First-principles data

With PBEsol, we obtain for the (010) surface plane of CaCdS2O8 in Amm2, no. 38 (3.5 Å film) an ionization potential (IP) of 7.32 eV. Calculations on the (10-10) surface of wurtzite AlN in P63mc (16.3 Å film) with r2SCAN yield an ionization potential (IP) of 5.84 eV. When AlN (P63mc) is measured, the ionisation energy is 9.5 eV (air-exposed epitaxial film, unchanged after sputter and anneal, synchrotron ARUPS). With LDA, we obtain for the (100) surface plane of Ti2CO2 in I-4m2, no. 119 (8.2 Å film) an ionization potential (IP) of 4.34 eV. With WC, we obtain for a two-dimensional crystal of CdCl2 in R-3m, no. 166 (1 layer) an ionization potential (IP) of 7.97 eV. With PBE+D3(BJ), we obtain for a sheet of Mo3SSe3Te2 in Cm (2 layers) (remark: doubtful) an ionization potential (IP) of 5.06 eV. Calculations on the (010) surface plane of beta-RuP4 (13.2 Å film) with PBEsol yield an ionization potential (IP) of 5.21 eV. With PBE+D3(BJ), we obtain for a two-dimensional crystal of Ga8Se7S in Cm, no. 8 (2 layers) (remark: doubtful) an ionization potential (IP) of 5.46 eV. Calculations on the (010) surface plane of Cd2Hg3ZnTe6 in Cm, no. 8 (20.2 Å film) with WC yield an ionization potential (IP) of 4.92 eV. With PBE, we obtain for the (11-20) surface plane of Ga4C3 in R-3m, no. 166 (8.4 Å film) an ionization potential (IP) of 4.43 eV. With PBE0@PBE, we obtain for the (111) surface plane of Cs2SnI6 in Fm-3m, no. 225 (20.9 Å film) an ionization potential (IP) of 6.79 eV. Measurements on Cs2SnI6 (Fm-3m) find an ionisation energy of 5.94 eV (powder, 300 K, UPS). With SCAN, we obtain for the (11-20) surface of BiP in R3m (6.1 Å film) an ionization potential (IP) of 4.77 eV. Calculations on the (11-20) surface plane of CdZnO2 in R3m, no. 160 (6.9 Å film) with PBEsol yield an ionization potential (IP) of 5.80 eV.